Calculated properties

Formula, Symmetry, System, Theory, Remark, Calculated band gap [eV], expt.
HfCs₂Te₃, C2/c, -, r²SCAN, -, 1.34, -
ZrLi₂N₂, P-3m1, -, HSE06, -, 2.75, -
Co3S8, R-3, -, r²SCAN, -, 0.00, -
Mg₃Se₂S, Cc, -, DD-RSH-CAM with spin-orbit coupling, -, 4.66, -
Sn₂CuDy, P4/nmm, -, r²SCAN, 4f levels left out, 0.00, -
ZnAg₂SiSe₄, Pc, -, HSE06, -, 2.08, -
AsTeSe, C2/m, -, HSE06+D3, -, 0.25, -
LiPr2OsO6, P21/c, -, r²SCAN, 4f levels left out, 1.20, -
Sc₄As₂O₉, P1, -, DD-r²SCANH with spin-orbit coupling, -, 4.88, -
Mg4HgS5, C2/m, -, G0W0 with spin-orbit coupling, -, 3.53, -
K2C2O4, Pbam, -, HSE06, -, 4.43, -
Ca2LaRuO6, P21, -, HSE06, -, 2.72, -
GaMgCuSe₃, Cm, -, DD-r²SCANH with spin-orbit coupling, -, 1.52, -
YNb3O9, P21/m, -, DD-r²SCANH with spin-orbit coupling, -, 4.68, -
Ce2PH4, R-3m, -, r²SCAN+D4, -, 0.00, -
SnPd₅As, P4/mmm, -, r²SCAN, -, 0.00, -
MgSiAsP, I2₁2₁2₁, -, DD-RSH-CAM with spin-orbit coupling, -, 2.01, -
2H β-GaSe, -, -, HSE06+D3, -, 1.76, band gap 2.0 eV
MoV₃O₆, R3, -, HSE06, -, 1.52, -
As₂TeSe₂, R3m, -, r²SCAN+rVV10, -, 0.65, "As2TeSe2 (amorphous): optical gap 1.0 eV (298 K, photon energy where absorption coefficient is about 8 cm-1, optical transmission)"
SiAs₄Se₈, F-43m, -, evGW0, -, 1.14, -
Rb₂GeP₂, Ibam, -, TASK, -, 2.11, -
YTiB4, Cmmm, -, r²SCAN, -, 0.00, -
Zn₂TeSe, P-4m2, -, an optimally tuned hybrid with spin-orbit coupling, -, 2.17, "ZnSe0.5Te0.5 (alloy, F-43m): band gap 2.12 eV"
Cd₃Mg₂TeS₄, I-4m2, -, G0W0 with spin-orbit coupling, -, 2.14, -
KSrP, Pnma, -, r²SCAN, -, 1.98, -
zircon-type ScVO4, I41/amd, -, r²SCAN+rVV10, -, 3.02, "optical gap 3.49 eV (77 K, lowest band of the luminescence excitation spectrum)"
NiLi₂O₂F, C2/m, -, r²SCANh, -, 1.90, -
Ga₂Al₄O₁₀, Pnnm, -, HSE06, -, 5.66, -
CeCs₂O₃, Cmc2₁, -, HSE06, -, 4.00, -
GaSbSe₃, Pnma, -, HSE06+D3, -, 1.43, -
In₅AgS₈, F-43m, start: HSE06, GW (G0W0 from HSE06), -, 1.32, In5AgS8 (Fd-3m): band gap 1.8 eV (Pt-loaded photocatalyst)